crystal & space group & system & functional & result & measured \\
\hline
MgLa$_{2}$InN & P4/mmm & neutral In self-interstitial, 30-atom cell & PBEsol & density of states N(E) averaged over approximately E$_{F}$ ± 0.4 eV 0.479 states/eV per atom & - \\
In$_{6}$AsSb$_{5}$ & P$\bar{1}$ & - & LDA & density of states N(E) averaged over approximately E$_{F}$ ± 0.4 eV 0.571 states/eV per atom & - \\
BaPd3Ge & Imma & Au substituting for Pd (site 2 of 2), 1 in 18 & PBEsol & density of states N(E) averaged over approximately E$_{F}$ ± 0.4 eV 0.420 states/eV per atom & - \\
La$_{7}$Bi$_{2}$SbN$_{2}$ & I4/mmm & neutral La vacancy defect (site 3 of 3), 24-atom cell & LDA & density of states N(E) averaged over approximately E$_{F}$ ± 0.4 eV 0.663 states/eV per atom & - \\
W$_{3}$Mo$_{3}$RuIr & R3 & neutral Ir vacancy defect, 32-atom cell & HSE06 & density of states N(E) averaged over approximately E$_{F}$ ± 0.4 eV 0.757 states/eV per atom & - \\
MnCo5Ga6 & Immm & neutral Mn-on-Co antisite (site 1 of 3), 24-atom cell & PBEsol & density of states N(E) averaged over approximately E$_{F}$ ± 0.4 eV 0.620 states/eV per atom; near-E$_{F}$ spin polarization -28.13 %; net spin magnetisation per cell 3.655 μ_B; maximum spin magnetic moment on a single atom 1.795 μ_B & - \\
Mn$_{3}$Pt & Pm$\bar{3}$m & - & PBEsol & density of states N(E) averaged over approximately E$_{F}$ ± 0.4 eV 1.331 states/eV per atom; near-E$_{F}$ spin polarization 9.84 %; maximum spin magnetic moment on a single atom 0.538 μ_B & ordered moment 3 μB (for Mn, give or take 0.3, at 77 K, by neutron diffraction, on a powder) \\
Ni2H & P-3m1 & neutral H vacancy, 27-atom cell & OFR2 & density of states N(E) averaged over approximately E$_{F}$ ± 0.4 eV 1.345 states/eV per atom; near-E$_{F}$ spin polarization -32.38 %; net spin magnetisation per cell 4.454 μ_B; maximum spin magnetic moment on a single atom 0.351 μ_B & - \\
Zr$_{2}$PtPdCu$_{2}$In$_{2}$ & P$\bar{4}$m2 & neutral In vacancy defect, 32-atom cell & PBEsol & density of states N(E) averaged over approximately E$_{F}$ ± 0.4 eV 0.525 states/eV per atom & - \\
La2Pt4Al3Si & P-4m2 & - & r²SCAN & density of states N(E) averaged over approximately E$_{F}$ ± 0.4 eV 0.559 states/eV per atom & - \\
WFePt2 & P4/mmm & Hf substituting for W, 1 in 8 & r²SCAN & density of states N(E) averaged over approximately E$_{F}$ ± 0.4 eV 0.530 states/eV per atom; near-E$_{F}$ spin polarization -26.14 %; net spin magnetisation per cell 28.2 μ_B; maximum spin magnetic moment on a single atom 3.232 μ_B & - \\
LaScSn6 & P4/mmm & neutral Sc-on-Sn antisite (next to 4 Sc and 8 Sn), 32-atom cell & SG4 & density of states N(E) averaged over approximately E$_{F}$ ± 0.4 eV 0.594 states/eV per atom & - \\